Formula; Space group; System; Method; Remark; Result; measured
CuAgZn; I4mm, no. 107; -; DFT (LDA); -; DOS within ~0.2 eV of EF 0.248 states/eV per atom; -
rutile-type ZrO2; P42/mnm; -; DFT (PBEsol); -; atomic volume 12.7 Å³/atom; ZrO2 (P21/c): volume = 11.70 Å³/atom (diffraction)
VLuS4; C2/c, no. 15; -; DFT (r2SCAN); -; "D_calc 5.014 g cm⁻³; mean nearest-neighbour distance 2.336 Å; cell parameter a 7.558 Å; b lattice parameter 13.10 Å; length of lattice vector c 5.879 Å; lattice angle β of the conventional cell 126.3 °"; -
AlGaAsSb; R3m, no. 160; -; PET-OMat-S (machine-learned potential); without LO-TO splitting; top zone-centre optical mode 345 1/cm; -
Mg2SeTe; I-42d, no. 122; under biaxial strain of -2.4% in the (001) plane; PBE0-1/3+SOC; -; theoretical band gap Eg 4.32 eV; -
Ga2Ag3Ca; Cmmm, no. 65; +2% (001) biaxial strain, out-of-plane dimension fixed; DFT (r2SCAN); without LO-TO splitting; top zone-centre optical mode 201 1/cm; -
SnLa2SrO6; R3, no. 146; at the lattice parameters of CaLa2SnO6; r2SCAN+D3(BJ); -; theoretical band gap Eg 4.62 eV; -
SrScAlTeSe3; Aem2; -; HISS; -; theoretical lowest direct bandgap 3.397 eV; -
rock-salt AlN; -; under biaxial strain of -2.4% in the (001) plane; r2SCAN+D3(BJ)-ATM; -; theoretical band gap Eg 5.59 eV; unstrained AlN (wurtzite, P63mc): band gap = 6.28 eV (300 K)
MnCo2Sn4; R-3m; -; r2SCAN+rVV10; -; DOS within ~0.2 eV of EF 0.357 states/eV per atom; -
ScTlF6; R-3, no. 148; external pressure of 15 GPa; hybrid DFT (HSE06); -; atomic volume 11.9 Å³/atom; -
Sn3S; R-3c, no. 167; -; DFT (PBEsol); -; lowest ω_opt(Γ) (< 0 if imaginary) -89.90 1/cm; -
Au2ScMg; Fm-3m, no. 225; -; DFT (PBEsol); -; average distance an electron travels between collisions at room temperature 7.534 nm; -
ZnCdI3Br; P1, no. 1; -; MACE-MPA-0+D3(BJ) (machine-learned potential); without LO-TO splitting; top zone-centre optical mode 196 1/cm; -
CoSi2Al6; P-62m, no. 189; at the lattice parameters of CoGa2Al6; HISS; -; DOS within ~0.2 eV of EF 0.288 states/eV per atom; -
Nb2CaO6; C2/m, no. 12; under biaxial strain of +0.5% in the (001) plane; HSEsol; -; "theoretical lowest direct bandgap 5.306 eV; strain energy 0.499 meV atom⁻¹; mean in-plane stress σ∥ (positive = tensile) 1.184 GPa"; -
bismuthinite (Bi2S3); -; shear strain of +1.2% between the [010] and [100] directions; r2SCAN+D3(BJ); without LO-TO splitting; top zone-centre optical mode 307 1/cm; -
SnAlNi; F-43m, no. 216; -; DFT (r2SCAN); -; "D_calc 6.631 g cm⁻³; mean nearest-neighbour distance 2.552 Å; cell parameter a 5.894 Å; average Ni-site bond length (8 nearest neighbors) 2.552 Å"; -
Pb3Ge2HgTe6; C2/m, no. 12; -; DFT (PBEsol); -; theoretical band gap Eg 0.00 eV; -
C54 TiGe2; Fddd, no. 70; -; HSEsol; -; lowest ω_opt(Γ) (< 0 if imaginary) 104.8 1/cm; -
Zn4HgMg3S8; P3m1, no. 156; -; DFT (PBEsol); doubtful; "average ε∞ 5.668; lattice thermal conductivity at room temperature, averaged over x, y and z 4.634 W/m·K; lattice thermal conductivity perpendicular to the c axis at room temperature 6.198 W/m·K; lattice thermal conductivity κL along c at room temperature 1.506 W/m·K; orientation-averaged phonon thermal conductivity at room temperature for isotopically pure material 4.811 W/m·K; long-wavelength index of refraction (isotropic average) 2.381"; -
NbAlBa2O6; P4/mmm, no. 123; -; M05-2X; -; theoretical band gap Eg 4.98 eV; -
Hg5CdTe6; P3m1, no. 156; +1.6% [0001] uniaxial strain, lateral dimensions fixed; DFT (PBEsol); -; lowest ω_opt(Γ) (< 0 if imaginary) 15.33 1/cm; -
TiGaSb; P4/nmm; -; hybrid DFT (HSE06); -; atomic volume 19.0 Å³/atom; -
ScV3N4; Cmmm; -; hybrid DFT (HSE06); -; DOS within ~0.2 eV of EF 0.406 states/eV per atom; -
AlAgSe2; R-3m, no. 166; -; hybrid DFT (HSE06); -; theoretical lowest direct bandgap 2.235 eV; AlAgSe2 (chalcopyrite, I-42d): band gap = 2.55 eV
NbPt2Cu; Pmmm; on the lattice of WPt2Cu; HISS+SOC; -; theoretical band gap Eg 0.00 eV; -
In6GaSbAs6; R3m; -; DFT (r2SCAN); -; "D_calc 5.524 g cm⁻³; mean nearest-neighbour distance 2.619 Å; cell parameter a 4.323 Å; length of lattice vector c 74.10 Å; average Sb-site bond length (4 nearest neighbors) 2.697 Å"; -
Cu2CdSnSeSTe2; Cm; -; PET-OMat-S (machine-learned potential); -; "arithmetic mean of the Voigt and Reuss shear moduli 19.16 GPa; Young's modulus (Voigt–Reuss–Hill average) 50.90 GPa; Γ-point frequency of the computational cell's topmost phonon branch 271.7 1/cm; formation energy referenced to the Fmm2 phases of Cu2CdSnSe2Te2 and Cu2CdSnS2Te2 -1.585 meV atom⁻¹; Poisson's ratio (Hill) 0.328; polycrystalline longitudinal sound velocity 3.675 km s⁻¹"; -
Ca2CuNiGe2; P-4m2; -; DFT (r2SCAN); -; c-axis resistivity–mean free path product 54.50 10⁻¹⁶ Ω m²; -
Cu2SiS3; Imm2, no. 44; -; DFT (PBEsol); -; lowest ω_opt(Γ) (< 0 if imaginary) 70.44 1/cm; -
TiF; R-3m; at 1.5 GPa; r2SCAN+D3(BJ)-ATM; -; atomic volume 12.7 Å³/atom; -